First-principles data

When SnScMg2 (No. 123) (+2.4% (001) biaxial strain) is calculated with SG4 (remark: without LO-TO splitting), the highest-frequency Γ mode without LO–TO splitting is 267 cm^-1. We ran vdW-DF-cx on Lu2RhNi3 (R-3m) (remark: without LO-TO splitting) and found that its highest-frequency Γ mode without LO–TO splitting is 322 cm^-1. We ran r2SCAN+D3(BJ) on GaIn3Se3S (No. 8) (at 2 GPa) (remark: without LO-TO splitting) and found that its highest-frequency Γ mode without LO–TO splitting is 298 cm^-1. We ran CAM-B3LYP on Hg2MgTe3 (No. 36) (remark: without LO-TO splitting) and found that its highest-frequency Γ mode without LO–TO splitting is 248 cm^-1. We ran PET-OMat-S (machine-learned potential) on AgNiZr2 (No. 225) (remark: without LO-TO splitting) and found that its highest-frequency Γ mode without LO–TO splitting is 173 cm^-1. We ran GGA-PBEsol on indium vanadate (No. 216) (remark: without LO-TO splitting) and found that its highest-frequency Γ mode without LO–TO splitting is 984 cm^-1. Experiment gives InVO4 (Cmcm) a highest zone-centre phonon of 918 cm⁻¹ (Raman). We ran PET-OMAD-S+D3(BJ) (machine-learned potential) on Hg2CdSe2Te (No. 36) (remark: without LO-TO splitting) and found that its highest-frequency Γ mode without LO–TO splitting is 195 cm^-1. We ran r²SCAN on SnCoFeMn (No. 47) (remark: doubtful; without LO-TO splitting) and found that its highest-frequency Γ mode without LO–TO splitting is 266 cm^-1. When cesium tetrabromopalladate(II) (No. 139) is calculated with r²SCAN (remark: without LO-TO splitting), the highest-frequency Γ mode without LO–TO splitting is 240 cm^-1. We ran r²SCAN on Cr4NbHf (No. 216) (+3% (110) biaxial strain) (remark: without LO-TO splitting) and found that its highest-frequency Γ mode without LO–TO splitting is 364 cm^-1. When MgHgZn3S5 (R3m) (on the lattice of CdHgZn3S5) is calculated with r²SCAN (remark: without LO-TO splitting), the highest-frequency Γ mode without LO–TO splitting is 381 cm^-1. We ran GGA-PBEsol on SrGeP2 (No. 122) (remark: without LO-TO splitting) and found that its highest-frequency Γ mode without LO–TO splitting is 389 cm^-1. When InRhNiHf (No. 216) is calculated with SevenNet-0 (machine-learned potential) (remark: without LO-TO splitting), the highest-frequency Γ mode without LO–TO splitting is 152 cm^-1. When Ti5Sc (No. 189) is calculated with GGA-PBEsol (remark: without LO-TO splitting), the highest-frequency Γ mode without LO–TO splitting is 276 cm^-1. When ZnLaSbN (No. 160) is calculated with MACE-MPA-0 (machine-learned potential) (remark: without LO-TO splitting), the highest-frequency Γ mode without LO–TO splitting is 481 cm^-1. We ran PET-MAD-S 1.6 (machine-learned potential) on thallium hexafluoroantimonate (No. 148) (remark: without LO-TO splitting) and found that its highest-frequency Γ mode without LO–TO splitting is 627 cm^-1. We ran GGA-PBEsol on Nb5V3 (No. 123) (remark: without LO-TO splitting) and found that its highest-frequency Γ mode without LO–TO splitting is 243 cm^-1. When BiAu2Ca4P (No. 10) is calculated with r²SCAN (remark: without LO-TO splitting), the highest-frequency Γ mode without LO–TO splitting is 232 cm^-1. We ran rigid-ion Morse (force field) on NiSr2BaO4 (No. 15) (remark: without LO-TO splitting) and found that its highest-frequency Γ mode without LO–TO splitting is 659 cm^-1. When ScGaCu2S4 (No. 121) is calculated with MACE-MPA-0 (machine-learned potential) (remark: without LO-TO splitting), the highest-frequency Γ mode without LO–TO splitting is 331 cm^-1. When Al2Co3W (No. 123) (+1.5% (001) biaxial strain) is calculated with GGA-PBEsol (remark: without LO-TO splitting), the highest-frequency Γ mode without LO–TO splitting is 388 cm^-1. We ran MACE-MPA-0 (machine-learned potential) on Rb2LuScS4 (P2/m) (remark: without LO-TO splitting) and found that its highest-frequency Γ mode without LO–TO splitting is 285 cm^-1. When BeZn2STe2 (P63mc) (+3% biaxial strain in the (11-20) plane) is calculated with r²SCAN (remark: without LO-TO splitting), the highest-frequency Γ mode without LO–TO splitting is 546 cm^-1. We ran MACE-MPA-0 (machine-learned potential) on Ta2ScLaO8 (No. 5) (fixed LaLuTa2O8 cell) (remark: without LO-TO splitting) and found that its highest-frequency Γ mode without LO–TO splitting is 758 cm^-1. We ran GGA-PBEsol on HgAu2GeTe4 (No. 121) (+0.5% uniaxial strain parallel to [100]) (remark: without LO-TO splitting) and found that its highest-frequency Γ mode without LO–TO splitting is 202 cm^-1. When Ni3Ta (No. 59) is calculated with HSE (remark: without LO-TO splitting), the highest-frequency Γ mode without LO–TO splitting is 274 cm^-1. When γ-cuprous iodide (at 2 GPa) is calculated with PET-OMAD-S (machine-learned potential) (remark: without LO-TO splitting), the highest-frequency Γ mode without LO–TO splitting is 159 cm^-1. In experiments on CuI (F-43m) at ambient pressure, the highest zone-centre phonon is 133 cm⁻¹ (single crystal, 80 K, Raman). We ran r²SCAN on CaMgGe (P4/nmm) (remark: without LO-TO splitting) and found that its highest-frequency Γ mode without LO–TO splitting is 294 cm^-1. We ran HSE12s on A15 AuTa3 (No. 223) (uniaxial strain ∥ [001]: +1%, transverse dimensions constant) (remark: without LO-TO splitting) and found that its highest-frequency Γ mode without LO–TO splitting is 251 cm^-1. We ran PET-OMat-S (machine-learned potential) on gallium (No. 63) (at 12 GPa) (remark: without LO-TO splitting) and found that its highest-frequency Γ mode without LO–TO splitting is 227 cm^-1. Measurements on Ga (Cmce) at ambient pressure find a highest zone-centre phonon of 246 cm⁻¹ (Raman scattering). We ran r²SCAN on aluminium selenide (No. 9) (+2% biaxial strain in (001), no Poisson relaxation) (remark: without LO-TO splitting) and found that its highest-frequency Γ mode without LO–TO splitting is 419 cm^-1. When zinc zirconate (No. 148) is calculated with r²SCAN (remark: without LO-TO splitting), the highest-frequency Γ mode without LO–TO splitting is 656 cm^-1.